WC run on AlBP₂ (R3m), under 6 GPa pressure finished: volume per atom = 15 Å³ per atom
DFT-LDA run on LaSc2LuO6 (P3m1) finished: volume per atom = 12 Å³ per atom
HSE06 hybrid DFT run on GaY₂ScN₄ (Cm) finished: E_form = -1.3 eV per atom
HSE06 hybrid DFT run on CsIrTe₂ (P3̄m1) finished: volume per atom = 31 Å³ per atom
HSE06 hybrid DFT run on Nb₄WCr (P4/mmm) finished: average DOS within approximately ±0.2 eV of the Fermi level = 0.809 states/eV per atom
revPBE0 run on ordered HgSe₀.₂₅Te₀.₇₅ (P3m1) finished: calculated minimum vertical band gap = 0.486 eV
HSE06 hybrid DFT run on CdBiS₂I (C2/m) finished: calculated bandgap energy = 2.3 eV
SevenNet-0 (machine-learned potential) run on Ba₂Bi₂O₂Te₃ (C2/m) finished: highest Γ-point phonon frequency of the simulation cell = 472.9 cm⁻¹
GGA-PBEsol run on Ta₂TiN₃ (Cm) finished: incompressibility = 330 GPa
GFN1-xTB (tight binding) run on 3R-tungsten(IV) sulfide, uniaxial strain ∥ [11̄00]: -2.4% (remark: doubtful: it relaxed to a cell whose proportions differ from the given one's by over 8%; without LO-TO splitting) finished: highest-frequency Γ mode without LO–TO splitting = 451 cm⁻¹; vs lab value: unstrained WS2 (P63/mmc): highest zone-centre phonon 438.3 cm⁻¹ (powder, 300 K, infrared reflectance)
GGA-PBEsol run on Fr₃TeSe (P6̄) finished: volume per atom = 48 Å³ per atom
r2SCAN meta-GGA run on MoAl (Fd3̄m) (remark: doubtful: two programs disagree under PBEsol) finished: EPC constant λ = 0.204
MACE-MPA-0+D3(BJ) (machine-learned potential) run on rhombohedral Sb2Te3 (R-3m), +1.6% uniaxial strain along [1-100] finished: volume per atom = 32 Å³ per atom; vs lab value: unstrained Sb2Te3 (R-3m): volume 31.24 Å³/atom (diffraction)
r2SCAN meta-GGA run on In₅N₄P (R3m), uniaxial strain ∥ [0001]: -0.75% finished: ⟨ε⊥⟩ = 0.198 %
AM05+U run on ZnSiO3 (Amm2) finished: volume per atom = 13 Å³ per atom; vs lab value: ZnSiO3 (C2/c): volume 11.05 Å³/atom (diffraction)
r2SCAN meta-GGA run on sodium orthotantalate (C2/m) finished: volume per atom = 12 Å³ per atom
r2SCAN meta-GGA run on Ge₃Sn₆C (R3m), under 1.5 GPa pressure finished: a-axis lattice constant = 4.209 angstrom, c = 52.39 angstrom, volumetric mass density = 5.839 g/cc, ⟨dNN⟩ = 2.487 angstrom, minimum first-shell distance around C = 2.177 angstrom, first-shell C bond distance (max.) = 2.177 angstrom
GGA-PBEsol run on ScTiN₂ (R3̄m) finished: incompressibility = 256 GPa
PET-MAD-S 1.6 (machine-learned potential) run on ZnRhCuSi (F4̄3m) (remark: doubtful: the cell is unstable against strain in DFT) finished: elastic stiffness coefficient c11 = 135.7 GPa, elastic stiffness coefficient c12 = 170.8 GPa, elastic stiffness coefficient c44 = 55.51 GPa
HSE06 hybrid DFT run on TiMo₃CN₃ (Pm3̄m) finished: Hill-averaged Poisson ratio = 0.319, longitudinal wave velocity of the polycrystalline aggregate = 8.212 km/s, transverse acoustic velocity vT in polycrystalline form = 4.236 km/s, θD from elastic constants = 660.4 K
r2SCAN meta-GGA run on LaAuSO₂ (P2₁) finished: mean nearest-neighbour distance of O = 2.029 angstrom, mean nearest-neighbour distance of S = 2.314 angstrom
HSE06 hybrid DFT run on LaTi₂Ga₄ (I4/mmm) finished: calculated bandgap energy = 0.0 eV
HSE06 hybrid DFT run on Ba₃Sc₄O₉ (R3), in the unit cell of Ba₃Lu₄O₉ finished: calculated minimum vertical band gap = 4.888 eV
r²SCAN+D3(BJ) run on N₄S₅ (P2₁) (remark: doubtful) finished: electron effective mass m* = 1.51 m0
HSE06 hybrid DFT run on YInCO (R-3m) finished: volume per atom = 16 Å³ per atom
GGA-PBEsol run on AlLuO₃ (P6̄m2) finished: softest optical mode frequency at q = 0 (negative if unstable) = 138.4 cm⁻¹, ⟨ε∞⟩ = 3.375, polarization-averaged long-wavelength refractive index = 1.837, linear birefringence (e-ray index minus o-ray index) = 0.225; vs lab value: AlLuO3 (Pnma): refractive index 1.94 (single crystal, at 365 nm, Ce-activated)
rev-vdW-DF2 run on KTlBa₂Br₆ (R3) finished: elastic stiffness coefficient c13 = 11.83 GPa, elastic stiffness coefficient c33 = 11.98 GPa, elastic stiffness coefficient c44 = 3.30 GPa, Hill-averaged Poisson ratio = 0.394, longitudinal wave velocity of the polycrystalline aggregate = 2.166 km/s, transverse acoustic velocity vT in polycrystalline form = 0.906 km/s
rev-vdW-DF2 run on Pb₃Sn₃S₂Se₄ (P3̄m1), uniaxial strain ∥ [11̄00]: +2.25% finished: E(ε) − E(0) = 2.570 meV atom⁻¹, uniaxial stress (tension positive) = 1.305 GPa
GGA-PBEsol run on Ba₃Sr₃As₂PBr₃ (Cm) (remark: doubtful) finished: ⟨ε∞⟩ = 6.102, polarization-averaged long-wavelength refractive index = 2.470
HSE06 hybrid DFT run on Sn6SiS4O4 (F-43m) finished: calculated bandgap energy = 0.6 eV
GGA-PBEsol run on ordered Ga₀.₈In₀.₂Sb (Imm2) finished: volume per atom = 30 Å³ per atom
HSE06 hybrid DFT run on tau-manganese aluminum, (110) in-plane biaxial strain of -2.4% (remark: doubtful; without LO-TO splitting) finished: highest-frequency Γ mode without LO–TO splitting = 283 cm⁻¹